DFT results

K2AuAs (space group Cmcm), -2% biaxial strain in the (001) plane by DFT-PBEsol → lattice parameter a 9.716 Å, lattice constant b 7.395 Å, unit cell dimension c 6.279 Å, density ρ 5.154 g/cm^3, average nearest-neighbor distance 2.881 Å, minimum distance from Au to its nearest neighbors 2.487 Å
TiSiO4 (space group P2), +1% biaxial strain in the (010) plane by DFT-PBE → lattice parameter a 5.983 Å, lattice constant b 5.396 Å, unit cell dimension c 9.476 Å, density ρ 2.279 g/cm^3, average nearest-neighbor distance 1.684 Å, minimum distance from Si to its nearest neighbors 1.630 Å
AsNbO<sub>4</sub> (space group Pna2<sub>1</sub>, orthorhombic), [001] axis strained uniaxially by +1.6% by DFT-PBEsol → lattice parameter a 5.435 Å, lattice constant b 4.881 Å, unit cell dimension c 12.01 Å, density ρ 4.835 g/cm^3, average nearest-neighbor distance 1.858 Å, minimum distance from Nb to its nearest neighbors 1.847 Å
GeBi3SbSe7 (space group P3m1) by r2SCAN+rVV10 → lattice parameter a 4.090 Å, unit cell dimension c 22.75 Å, density ρ 6.923 g/cm^3, average nearest-neighbor distance 2.846 Å
zinc-blende mercury selenide (space group F-43m, cubic), (111) biaxial strain, ε = -2.4% by DFT-PBE → lattice parameter a 6.204 Å, density ρ 7.788 g/cm^3, average nearest-neighbor distance 2.687 Å, minimum distance from Hg to its nearest neighbors 2.687 Å, maximum first-shell bond length around mercury 2.688 Å, lattice strain perpendicular to the (111) planes 2.017 %; vs measured: unstrained HgSe (sphalerite, F-43m): density = 8.25 g/cm³; unstrained HgSe (zincblende, F-43m): a = 6.082 Å
Ba<sub>3</sub>BPO<sub>7</sub> (space group P6<sub>3</sub>mc, hexagonal) by DFT-r2SCAN → lattice parameter a 5.521 Å, unit cell dimension c 14.70 Å, density ρ 4.842 g/cm^3, average nearest-neighbor distance 1.775 Å; vs measured: a = 5.49, c = 14.755 Å, density = 4.883 g/cm³ (hexagonal, calculated from X-ray cell)
Ba2SnTiO6 (space group Amm2), +1.5% uniaxial strain along [010] by DFT-PBEsol → lattice parameter a 8.024 Å, lattice constant b 5.877 Å, unit cell dimension c 5.811 Å, density ρ 6.511 g/cm^3, average nearest-neighbor distance 2.127 Å, minimum distance from Ba to its nearest neighbors 2.815 Å
YSi<sub>3</sub> (space group Pm-3m, cubic), at 10 GPa by DFT-PBEsol → lattice parameter a 3.971 Å, density ρ 4.592 g/cm^3, average nearest-neighbor distance 2.808 Å, average of the 12 shortest interatomic distances from the Si site 2.808 Å
trigonal tellurium by PBE+D3(BJ) → lattice parameter a 4.293 Å, unit cell dimension c 5.963 Å, density ρ 6.681 g/cm^3, average nearest-neighbor distance 2.908 Å, minimum distance from Te to its nearest neighbors 2.908 Å, maximum first-shell bond length around tellurium 2.908 Å; vs measured: a = 4.457, c = 5.926 Å (α (γSe type), 298 K), density = 6.24 g/cm³ (hexagonal-rhombohedral, 293 K)
Mg3GeO4 (space group Cm), -3% biaxial strain in the (010) plane by rev-vdW-DF2 → lattice parameter a 4.155 Å, lattice constant b 4.290 Å, unit cell dimension c 9.504 Å, density ρ 4.187 g/cm^3, average nearest-neighbor distance 1.995 Å, minimum distance from Ge to its nearest neighbors 1.904 Å
YScN<sub>2</sub> (space group P4/mmm, tetragonal) by DFT-PBE → lattice parameter a 3.348 Å, unit cell dimension c 4.720 Å, density ρ 5.082 g/cm^3, average nearest-neighbor distance 2.360 Å, minimum distance from Sc to its nearest neighbors 2.360 Å, maximum first-shell bond length around scandium 2.367 Å
SiC (space group P3m1) by rev-vdW-DF2 → lattice parameter a 2.779 Å, unit cell dimension c 19.28 Å, density ρ 3.099 g/cm^3, average nearest-neighbor distance 1.806 Å, shortest distance between silicon and a neighbouring atom 1.765 Å; vs measured: SiC (phase not stated): density = 3.21 g/cm³ (300 K)
HT-clinoenstatite magnesium metasilicate by DFT-PBE → lattice parameter a 10.22 Å, lattice constant b 8.860 Å, unit cell dimension c 5.386 Å, density ρ 2.966 g/cm^3, average nearest-neighbor distance 1.718 Å, interaxial angle β in the conventional cell 112.8 °; vs measured: MgSiO3 (enstatite, orthorhombic, Pbca): density = 3.21 g/cm³
Fe<sub>2</sub>PtPd<sub>3</sub>Ni<sub>2</sub> (space group Pmm2, orthorhombic) by DFT-PBEsol → lattice parameter a 3.717 Å, lattice constant b 3.752 Å, unit cell dimension c 7.446 Å, density ρ 11.89 g/cm^3, average nearest-neighbor distance 2.582 Å, minimum distance from Pd to its nearest neighbors 2.535 Å
Ni<sub>2</sub>PAsSe<sub>6</sub> (space group Cm, monoclinic), (001) biaxial strain, ε = -2.4% by rev-vdW-DF2 → lattice parameter a 6.082 Å, lattice constant b 10.53 Å, unit cell dimension c 6.550 Å, density ρ 5.706 g/cm^3, average nearest-neighbor distance 2.341 Å, minimum distance from P to its nearest neighbors 2.247 Å
PtCoNi2Si4 (space group Pm), -1.6% uniaxial strain along [010] by DFT-PBEsol → lattice parameter a 5.242 Å, lattice constant b 3.304 Å, unit cell dimension c 5.754 Å, density ρ 8.059 g/cm^3, average nearest-neighbor distance 2.287 Å, minimum distance from Si to its nearest neighbors 2.228 Å
Ti<sub>2</sub>N<sub>2</sub>O (space group Cmc2<sub>1</sub>, orthorhombic), (100) biaxial strain, ε = -1% by DFT-r2SCAN → lattice parameter a 10.14 Å, lattice constant b 5.957 Å, unit cell dimension c 5.380 Å, density ρ 2.856 g/cm^3, average nearest-neighbor distance 1.850 Å, minimum distance from N to its nearest neighbors 1.897 Å
Cs<sub>2</sub>Cu<sub>3</sub>ZrF<sub>12</sub> (space group R-3m, rhombohedral) by DFT-PBE → lattice parameter a 7.239 Å, unit cell dimension c 21.21 Å, density ρ 4.013 g/cm^3, average nearest-neighbor distance 2.108 Å; vs measured: a = 7.156, c = 20.447 Å (292 K, diffraction)
SnGeO2 (space group P4mm) by r2SCAN+rVV10 → lattice parameter a 3.672 Å, unit cell dimension c 4.554 Å, density ρ 6.040 g/cm^3, average nearest-neighbor distance 2.107 Å
YRe2SiC (space group Cmcm) by DFT-PBEsol → lattice parameter a 3.914 Å, lattice constant b 10.79 Å, unit cell dimension c 7.230 Å, density ρ 10.91 g/cm^3, average nearest-neighbor distance 2.190 Å, minimum distance from C to its nearest neighbors 1.931 Å
AlGa<sub>3</sub>P<sub>4</sub> (space group P-43m, cubic) by DFT-PBEsol → lattice parameter a 5.446 Å, density ρ 3.702 g/cm^3, average nearest-neighbor distance 2.358 Å, minimum distance from P to its nearest neighbors 2.357 Å, maximum first-shell bond length around phosphorus 2.361 Å
zinc-blende gallium nitride (space group F-43m, cubic), at 4.5 GPa by DFT-PBE → lattice parameter a 4.512 Å, density ρ 6.056 g/cm^3, average nearest-neighbor distance 1.954 Å, minimum distance from Ga to its nearest neighbors 1.954 Å, maximum first-shell bond length around gallium 1.954 Å, ΔV/V -2.464 %; vs measured: GaN (cubic, F-43m) at ambient pressure: a = 4.52 Å (300 K); GaN (zincblende, F-43m) at ambient pressure: density = 6.095 g/cm³
Ag5NiSn2 (space group Pmmn), +1.6% biaxial strain in the (100) plane by DFT-PBEsol → lattice parameter a 4.571 Å, lattice constant b 5.838 Å, unit cell dimension c 10.44 Å, density ρ 9.964 g/cm^3, average nearest-neighbor distance 2.802 Å, minimum distance from Ag to its nearest neighbors 2.783 Å
marcasite FeTe2 (space group Pnnm) by DFT-PBE → lattice parameter a 5.259 Å, lattice constant b 6.257 Å, unit cell dimension c 3.894 Å, density ρ 8.061 g/cm^3, average nearest-neighbor distance 2.558 Å, minimum distance from Te to its nearest neighbors 2.558 Å; vs measured: a = 5.26 Å (ε, oP6, on the paper's own axes), density = 8.094 g/cm³ (300 K)
Hf3V2Se10 (space group P-3m1), +1.5% biaxial strain in the (0001) plane by PBE+D3(BJ) → lattice parameter a 3.649 Å, unit cell dimension c 29.36 Å, density ρ 7.000 g/cm^3, average nearest-neighbor distance 2.610 Å, minimum distance from V to its nearest neighbors 2.543 Å, maximum first-shell bond length around vanadium 2.545 Å
TeMoSe<sub>6</sub> (space group P4/mmm, tetragonal), at 5 GPa by DFT-PBEsol → lattice parameter a 4.973 Å, unit cell dimension c 10.02 Å, density ρ 4.675 g/cm^3, average nearest-neighbor distance 2.441 Å, average of the 2 shortest interatomic distances from the Se site 2.492 Å
Gd<sub>2</sub>Ni<sub>7</sub>P<sub>4</sub> (space group Pmn2<sub>1</sub>, orthorhombic) by PBE+U → lattice parameter a 3.719 Å, lattice constant b 9.173 Å, unit cell dimension c 10.32 Å
FePd<sub>6</sub>Au (space group P4/mmm, tetragonal), (110) biaxial strain, ε = +1.5% by DFT-PBE → lattice parameter a 3.956 Å, unit cell dimension c 7.960 Å, density ρ 11.89 g/cm^3, average nearest-neighbor distance 2.742 Å, minimum distance from Pd to its nearest neighbors 2.737 Å, maximum first-shell bond length around palladium 2.876 Å
In<sub>2</sub>B<sub>5</sub>AlN<sub>8</sub> (space group P3m1, trigonal) by DFT-PBE → lattice parameter a 2.862 Å, unit cell dimension c 19.64 Å, density ρ 5.038 g/cm^3, average nearest-neighbor distance 1.649 Å, minimum distance from N to its nearest neighbors 1.479 Å, maximum first-shell bond length around nitrogen 1.826 Å
C40 tungsten disilicide, (11-20) biaxial strain, ε = +1% by DFT-r2SCAN → lattice parameter a 4.610 Å, unit cell dimension c 6.679 Å, density ρ 9.800 g/cm^3, average nearest-neighbor distance 2.583 Å, minimum distance from W to its nearest neighbors 2.595 Å, maximum first-shell bond length around tungsten 2.698 Å; vs measured: unstrained WSi2 (CrSi2 type (C40), P6222): density = 10.12 g/cm³ (X-ray density); unstrained WSi2 (hexagonal, P6222): a = 4.614, c = 6.414 Å
Hf<sub>2</sub>CN (space group C2/m, monoclinic), [100] axis strained uniaxially by -3% by DFT-PBEsol → lattice parameter a 10.36 Å, lattice constant b 3.248 Å, unit cell dimension c 9.125 Å, density ρ 13.65 g/cm^3, average nearest-neighbor distance 2.237 Å, minimum distance from C to its nearest neighbors 2.215 Å
Sc3Mn2Sb3 (space group P63/mcm) by DFT-PBE → lattice parameter a 8.238 Å, unit cell dimension c 5.640 Å